DFT results

| Compound | Space group | System | Functional | Remark | Result | measured |
|---|---|---|---|---|---|---|
| wurtzite AlN | P63mc | +2.4% shear strain between [0001] and [1-100] | RPBE+D4 | - | static dielectric constant 8.4 | unstrained AlN (wurtzite, P63mc): static permittivity 8.5 (approximate) |
| InBAsSb | Pm | - | PET-MAD-S 1.6 (machine-learned potential) | - | bulk modulus 70 GPa | - |
| wurtzite MgO | P63mc | - | MACE-MPA-0 (machine-learned potential) | - | formation energy -2.76 eV/atom | MgO (Fm-3m): formation enthalpy -597.98 kJ/mol (298 K) |
| W₂S₃Te | Pmc2₁ | [100] axis strained uniaxially by -1.2% | PET-OMat-S+D3(BJ) (machine-learned potential) | - | energy relative to the unstrained cell 1.714 meV/atom; uniaxial stress, positive in tension -2.343 GPa | - |
| SnPtS₂Se₂ | P3m1 | - | PBE0@PBE | - | calculated smallest direct gap 2.143 eV | - |
| CuPdNiGa | F-43m | - | PW91 | - | formation energy -0.30 eV/atom | - |
| In₄TeSeS₂ | P3m1 | - | DFT-LDA | doubtful: the gap is so narrow that the bands may be crossed or inverted | calculated band gap 0.08 eV | - |
| Y₂SrTiO₆ | R32 | external pressure of 8 GPa | DFT (PBEsol) | - | change in volume -6.932 % | - |
| Sn2PbSiO8 | P2 | - | SevenNet-0 (machine-learned potential) | - | bulk modulus 177 GPa | - |
| SnHfO₄ | Cmmm | - | DFT (PBE) | - | shear modulus (Hill average) 94.35 GPa; Young's modulus (Hill average) 243.1 GPa | - |
| 2H delafossite copper indium oxide | - | (0001)-plane biaxial strain: -3% | PBE+D3(BJ) | without LO-TO splitting | highest zone-center phonon frequency 704 cm-1 | unstrained CuInO2 (3-layer polytype, R-3m): highest zone-centre phonon 678 cm⁻¹ (powder, Raman) |
| CaTiN₂ | P6̄m2 | - | DFT-LDA | doubtful | density of states within about 0.2 eV of the Fermi level 0.060 states/eV per atom | - |
| YbMg2Bi2 | P-3m1 | +1.2% biaxial strain in the (0001) plane | SevenNet-0 (machine-learned potential) | - | energy relative to the unstrained cell 0.974 meV/atom; mean in-plane stress, positive in tension 0.415 GPa | - |
| Cd₈Se₃Te₅ | Pm | Pm ordered phase, 50% dissimilar pairs | MACE-MPA-0 (machine-learned potential) | - | formation energy -0.54 eV/atom | - |
| HfPtS₂Se₂ | - | 2D form, +1.6% in-plane biaxial strain | SevenNet-0 (machine-learned potential) | - | energy relative to the unstrained cell 2.918 meV/atom; mean in-plane stress, positive in tension 0.769 N/m | - |
| zirconium monogermanide | Cmcm | - | DFT (PBE) | - | density of states within about 0.2 eV of the Fermi level 0.357 states/eV per atom | - |
| MnHg₂Sn₂ | Fmmm | - | MACE-MPA-0 (machine-learned potential) | - | shear modulus (Hill average) 28.27 GPa; Young's modulus (Hill average) 69.74 GPa | - |
| InAlBi₂ | P4̄m2 | (001)-plane biaxial strain: +0.8% | DFT (PBE) | - | strain normal to the (001) plane -0.848 % | - |
| K2NaMnF6 | I4/mmm | +2.4% biaxial strain in the (001) plane, other dimensions held | DFT (PBE) | - | net magnetic moment 0.40 μB/atom | - |
| lithium hydride | Fm3̄m | (001)-plane biaxial strain: +2% | DFT (PBEsol) | - | lowest optical phonon at the zone centre (negative if imaginary) 549.3 cm⁻¹; mean electronic relative permittivity 4.642; long-wavelength refractive index (mean over directions) 2.155; birefringence (extraordinary less ordinary index) -0.050 | unstrained LiH (Fm-3m): electronic permittivity 3.6 (low temperature), refractive index 1.9847 (at 589.2 nm, 298 K, prism refraction) |
| GaAl2B2As5 | Imm2 | -3% uniaxial strain along [100] | r2SCAN meta-GGA | without LO-TO splitting | highest zone-center phonon frequency 628 cm-1 | - |
| hcp Pb | P63/mmc | - | r2SCAN meta-GGA | - | density of states within about 0.2 eV of the Fermi level 0.541 states/eV per atom | - |
| Fe₂Pt₃Ni₃ | Pmm2 | (001)-plane biaxial strain: +0.8% | DFT (PBEsol) | - | volume 12.7 Å³/atom | - |
| Fe₅Co₄Ni | Cmmm | (001)-plane biaxial strain: +1.6% | EAM (force field) | - | energy relative to the unstrained cell 2.089 meV/atom; mean in-plane stress, positive in tension 1.899 GPa | - |
| ZrTiO4 | I-4m2 | - | PBE+U | - | calculated band gap 2.51 eV | ZrTiO4 (alloy, Pbcn): band gap 3.65 eV (diffuse reflectance at room temperature) |
| SrHfMo₂P₆ | Pma2 | - | DFT (PBEsol) | - | lattice constant a 5.734 Å; lattice constant b 5.098 Å; lattice constant c 11.82 Å; density 6.189 g/cm³; mean distance to the nearest neighbour 2.477 Å; shortest distance from Sr to its first shell of neighbours 2.962 Å | - |
| ZnSiN2 | P3m1 | - | DFT (PBEsol) | - | hole mass (harmonic mean over directions) 0.635 m_e | - |
| Cu₂GaAlO₄ | Pnnm | (001)-plane biaxial strain: -1.5% | DFT (PBEsol) | doubtful | hole mass (harmonic mean over directions) 4.643 m_e | - |
| MnGeSSe | Pmn2₁ | - | RPBE | - | net magnetic moment 1.23 μB/atom | - |
| chalcopyrite CdSiAs2 | I-42d | +4.5% biaxial strain in the (001) plane | DFT (PBE) | - | lowest optical phonon at the zone centre (negative if imaginary) 47.47 cm⁻¹ | - |
| Sc₃InN₄ | P4/mmm | - | r2SCAN meta-GGA | - | volume 11.7 Å³/atom | - |
| ZrTiSe₄ | P2₁/m | - | SevenNet-l3i5 (machine-learned potential) | - | volume 22.5 Å³/atom | ZrTiSe4 (P2/m): volume 23.13 Å³/atom (diffraction) |